First-principles data

At the r2SCAN+SOC level, Ba$_4$GeP [P4/mmm, No. 123] (shear strain of +1.8% between the [110] and [001] directions) shows a density of states within about 0.2 eV of the Fermi level of 0.627 states/eV per atom, an energy relative to the unstrained cell of 0.296 meV/atom and a shear stress of 0.131 GPa.
At the DFT-LDA level, Pb2SnS2Te [P-3m1] (at 6 GPa) shows a volume of 24 Å³/atom.
At the MN12-L level, AuTa [P4/nmm, No. 129] (ε = +2.4% along [100], all other strain components zero) shows a calculated band gap of 0.0 eV.
At the GGA-PBEsol level, BaMgAu2Sn [I-4m2] shows a bulk modulus of 64 GPa.
According to HSE, KLa$_2$NbO$_6$ [C2/m, No. 12] ((010) plane strained biaxially by -1.5%) has a longest distance from La to its first shell of neighbours of 2.607 Å and a strain normal to the (010) plane of 0.796 %.
At the HSE level, BiGaO$_3$ [Cm, No. 8] shows a formation energy of -1.6 eV/atom.
At the rev-vdW-DF2 level, Ga3N2As [P3m1] shows a density of states within about 0.4 eV of the Fermi level of 0.143 states/eV per atom.
According to HSE, TaFe2In [Fm-3m] has a lowest optical phonon at the zone centre (negative if imaginary) of 167.2 cm⁻¹.
At the MS1 level, CsRbS [F$\bar{4}$3m, No. 216] shows a formation energy of -1.1 eV/atom.
According to HISS, CaCrOS [Cmc2$_1$, No. 36] has a volume of 18 Å³/atom.
According to GGA-PBEsol, BeO [Fm-3m] has a calculated smallest direct gap of 8.755 eV. Experimentally, BeO (wurtzite, P63mc) has a band gap of 10.6 eV.
According to GGA-PBEsol, BiF$_6$Rb$_3$ [R3, No. 146] has a volume of 22 Å³/atom.